1. orthorhombic TiNiSi (010) surface, 5.5 Å thick: DFT (PBE) theoretical band gap Eg 0.0 eV
2. PbCaO2 (Pmma), (100) surface, 4.9 Å film: DFT (PBE) E_surf 0.3 J/m²
3. monoclinic As2 Nb1 (100) surface (C2/m, monoclinic), 12.3 Å thick: DFT (PBE) E_vac − EF 4.6 eV
4. monoclinic In1 N3 Sc2 (P2_1/m, monoclinic): HSE06 hybrid DFT theoretical band gap Eg 2.3 eV
5. monoclinic Al1 B4 Ga1 N6 (Pm, monoclinic), Ge(B) defect (site 1 of 4), 1 out of 8: r2SCAN meta-GGA total spin moment per cell 0.998 μB, maximum spin magnetic moment on a single atom 0.108 μB
6. RhPd (P4/mmm), (110) surface, 9.6 Å film: DFT (PBEsol) E_vac − EF 5.2 eV
7. rock-salt InN (Fm-3m), (001) surface, 11.8 Å film: DFT (PBE) electronic density of states near the Fermi level (within about 0.2 eV) 0.088 states/eV per atom
8. RbNaF2 (P4/mmm), (110) surface, 13.2 Å film: DFT-LDA (remark: doubtful: it includes the strain energy of another functional's geometry) E_surf 0.1 J/m²
9. GaScAl2O6 (Imm2), P substituting for O (next to 2 Al and 1 Sc), 1 in 24: DFT-LDA total spin moment per cell 1 μB, maximum spin magnetic moment on a single atom 0.621 μB
10. triclinic ordered Sn0.25Ge0.75 (P1, triclinic), neutral Ge(Sn) defect (next to 3 Ge and 1 Sn), 24-atom cell, Sn-rich growth conditions: DFT (PBEsol) defect formation enthalpy ΔHf -0.2 eV
11. tetragonal ordered Al0.5Ga0.5As (100) surface (P-4m2, tetragonal), 18.3 Å thick: DFT (PBE) ionization potential (IP) 5.1 eV
12. monoclinic Al1 Ga2 In1 P4 (Pm, monoclinic): PET-OMAD-S (machine-learned potential) V/N 21 Å³/atom
13. Co (Fm-3m), (001) surface, 15.6 Å film: rev-vdW-DF2 E_vac − EF 5.0 eV; vs experiment: Co (fcc, Fm-3m): work function = 5 eV
14. trigonal ordered W0.5Mo0.5Al5 (P312, trigonal), neutral V(Al) defect (site 5 of 5), cell size N_atoms = 36: r2SCAN meta-GGA electronic density of states near the Fermi level (within about 0.4 eV) 0.252 states/eV per atom
15. monoclinic Al1 As3 Ga2 In1 Sb1 (Cm, monoclinic): DFT (PBE) formation energy per atom -0.3 eV/atom
16. tetragonal Al2 Ga1 In1 N4 (P-42m, tetragonal), neutral N(i) defect, cell size N_atoms = 32: r2SCAN meta-GGA maximum host-atom displacement Δr_max 0.679 Å
17. Ge1 Se4 Sn3 Te4, sheet: HSEsol theoretical band gap Eg 0.0 eV
18. trigonal Hf1 S1 Te1 (P3m1, trigonal): PBE+D3(BJ) electronic density of states near the Fermi level (within about 0.4 eV) 0.222 states/eV per atom
19. CoCuTe4 (P21/c): MACE-MPA-0 (machine-learned potential) V/N 23 Å³/atom
20. NiAs-type CrSb (P63/mmc): DFT (PBE) V/N 20 Å³/atom; vs experiment: volume = 19.88 Å³/atom (diffraction)
21. orthorhombic C1 Hf2 Mo2 N1 (100) surface (Cmmm, orthorhombic), 13.9 Å thick: DFT (PBE) (remark: doubtful: it includes the strain energy of another functional's geometry) E_surf 2.1 J/m²
22. monoclinic C2 N2 Nb7 Ta1 (Pm, monoclinic): DFT-LDA (remark: doubtful: it includes the strain energy of another functional's geometry) excess enthalpy over a mechanical mixture of P21/m Nb4CN and P21/m Ta4CN 0.528 meV atom⁻¹
23. rhombohedral Br1 K1 O3 (R3m, rhombohedral): SevenNet-0+D3(BJ) (machine-learned potential) V/N 17 Å³/atom; vs experiment: volume = 16.95 Å³/atom (diffraction)
24. D019 ZrNi3, Cu(Ni) defect, 1 out of 18: DFT (PBEsol) electronic density of states near the Fermi level (within about 0.4 eV) 0.365 states/eV per atom